Calculated properties

Q: What does DFT-HSE06 give for monoclinic AtCl2Gd in C2/m, No. 12?
A: The theoretical direct gap Eg^dir is 4.08 eV and the theoretical E_gap with SO coupling is 3.16 eV.

Q: What does r2SCAN+U+rVV10 give for (VO)2(SeO3)2·5H2O in C2/c?
A: The V/N is 10.0 Å³/atom.
As measured, it has a volume of 10.34 Å³/atom (120 K, diffraction).

Q: What does DFT-r2SCAN give for monoclinic Cr3La2Si4 in P21/c, No. 14?
A: The mean atoms-in-molecules (AIM) charge on La is 1.46 e, the mean atoms-in-molecules (AIM) charge on Cr is 0.49 e and the mean atoms-in-molecules (AIM) charge on Si is -1.10 e.

Task: estimate the DFT-r2SCAN result for tetragonal GaLaMgPt2 in I-4m2, No. 119.
Answer: minimum Mg–Pt interatomic distance 2.63 Å, minimum Pt–Ga interatomic distance 2.63 Å and minimum La–Pt interatomic distance 3.21 Å

Task: estimate the DFT-r2SCAN result for monoclinic Ba2Mg2Pd in C2/c, No. 15.
Answer: absolute value of eQV_zz/h at the magnesium nucleus 5.26 MHz, highest nuclear quadrupole resonance frequency of magnesium 1.47 MHz, EFG Vzz (Pd) -6.24 ×10²¹ V/m², asymmetry parameter of the electric field gradient at Pd 0.40, absolute value of eQV_zz/h at the palladium nucleus 99.6 MHz and highest nuclear quadrupole resonance frequency of palladium 29.0 MHz

Task: estimate the DFT-r2SCAN result for Mg7Sb in Fm-3m.
Answer: distance between nearest magnesium atoms 3.18 Å and minimum Mg–Sb interatomic distance 3.18 Å

Q: What does DFT-r2SCAN give for rhombohedral F30SeSr7Y6 in R-3, No. 148?
A: The Pugh ratio (K/G) is 1.99, the vl is 5.59 km/s, the transverse sound velocity is 3.07 km/s, the Debye velocity is 3.42 km/s, the Debye temperature (ΘD) is 427 K and the lower limit of lattice thermal conductivity is 1.1 W m⁻¹ K⁻¹.

Task: estimate the r2SCAN+rVV10 result for tetragonal AsSe2SiZr2 in P-4m2, No. 115.
Answer: modulus of rigidity 60.4 GPa, elastic modulus (E) 153 GPa, Poisson coefficient 0.27, volumetric mass density 6.48 g/cm^3, inverse volume compressibility 107 GPa and universal anisotropy factor AU 0.64

Q: What does DFT-HSE06 give for tetragonal BK2O8P2 in I-42d, No. 122?
A: The theoretical Eg (one spin channel) is 7.90 eV.

Q: What does DFT-r2SCAN give for cubic AgCaCu4 in F-43m, No. 216?
A: The reflectance at 450 nm is 59 %, the reflectance at 550 nm is 58 %, the reflectance at 633 nm is 61 % and the reflectance at 650 nm is 63 %.

Q: What does DFT-HSE06 give for rhombohedral In3O8Rb3Sn in R-3m, No. 166?
A: The theoretical energy gap is 3.72 eV.

Q: What does DFT-r2SCAN give for RuSbAs in Pmn21?
A: The energy above hull (E_hull) is 27 meV per atom, the cohesive energy per atom is 4.25 eV atom⁻¹, the volumetric mass density is 8.61 g/cm^3 and the formation energy with SOC is -0.340 eV atom⁻¹.
When RuSbAs (loellingite, Pnnm) is measured, the density is 8.45 g/cm³ (298 K).

Q: What does DFT-r2SCAN give for Ni2AuZn4 in I4/mmm?
A: The CIE 1976 lightness is 80, the CIE a* is 7, the CIELAB b* (+ yellow, − blue) is 2 and the colour coordinate C* (CIELAB) is 7.

Task: estimate the DFT-r2SCAN result for orthorhombic CuRhY in Cmcm, No. 63 (remark: metallic, and in good metals electrons carry most of the heat).
Answer: Pugh ratio (K/G) 3.04, vl 4.66 km/s, transverse sound velocity 2.23 km/s, Debye velocity 2.50 km/s, Debye temperature (ΘD) 285 K and lower limit of lattice thermal conductivity 0.74 W m⁻¹ K⁻¹

Task: estimate the DFT-r2SCAN result for monoclinic GaKO8Se2 in C2/m, No. 12.
Answer: minimum Se–O interatomic distance 1.61 Å, minimum Ga–O interatomic distance 1.94 Å and minimum K–O interatomic distance 2.81 Å

Task: estimate the DFT-r2SCAN result for monoclinic CaF5Sb in P21/c, No. 14.
Answer: B0 30 GPa